- hcp Ir, +2.4% biaxial strain in the (11-20) plane: HSE06 atomic volume 14.5 Å³/atom [measured: unstrained Ir (Fm-3m): volume = 14.15 Å³/atom (diffraction)]
- Mg2Zn2Se3Te (C2): PBEsol atomic volume 25.7 Å³/atom
- ilmenite-type LiNbO3 (R-3), +2% biaxial strain in the (11-20) plane: HSE06 atomic volume 11.5 Å³/atom [measured: unstrained LiNbO3 (R-3): volume = 11.26 Å³/atom (diffraction)]
- MgCd₂Se₃ (#36), +1% biaxial strain in the (001) plane: PET-OMAD-S (machine-learned potential) atomic volume 27.8 Å³/atom
- NaAgGa2S2Te2 (C2): r2SCAN+D3(BJ)-ATM atomic volume 25.8 Å³/atom
- Ca6Pd2SbAu3 (Immm): OFR2 atomic volume 23.1 Å³/atom
- InGa3P3Sb (R3m), -0.5% biaxial strain in the (0001) plane: SevenNet-0 (machine-learned potential) atomic volume 24.0 Å³/atom
- Ti₄RhIn (#123): r2SCAN+D3(BJ) atomic volume 16.6 Å³/atom